Crystal	Space group	Case	Method	Calculated bandgap [eV]	experiment
ordered AlAs0.5Sb0.5	P3m1	+0.5% equibiaxial strain in (0001)	HSE	0.9	-
IrRbTe2	P6_3/mmc	-	HSE	1.5	-
Co4Al3Ti	Im-3m	-	HISS	0.0	-
BN	F-43m	+2.4% [001] uniaxial strain	optB88-vdW	4.4	unstrained BN (cubic, F-43m): band gap = 6.1 eV (single crystal, indirect, absorption onset, reflectance and transmittance)
Sc2SiTe	R-3m	-1% equibiaxial strain in (10-10)	AM05	0.0	-
In2Al2As3Sb	R3m	+3% uniaxial strain along [1-100]	HISS	0.5	-
ScAu2Sb	P4/mmm	-	GGA-PBEsol	0.0	-
Co2ScCSi	Fmm2	-	GGA-PBEsol	0.0	-
RbBr2	C2/m	-	LAK	2.3	-
GaLiSe2	P-4m2	-	r²SCAN	1.8	GaLiSe2 (Pna21): band gap = 3.13 eV (295 K, optical transmittance)
AuPdO2	P6_3/mmc	-	GGA-PBEsol	0.0	-
HfCrC	P3m1	-	WC	0.0	-
GaAlN2	Pmmn	at 2 GPa	HSEsol	3.5	-
ZnHg3CdSe5	Imm2	P = 2 GPa	r2SCAN0	1.4	-
Zr2CSb	P63/mmc	-	WC	0.0	-
Cu2NiTa	P4/mmm	-	GGA-PBEsol	0.0	-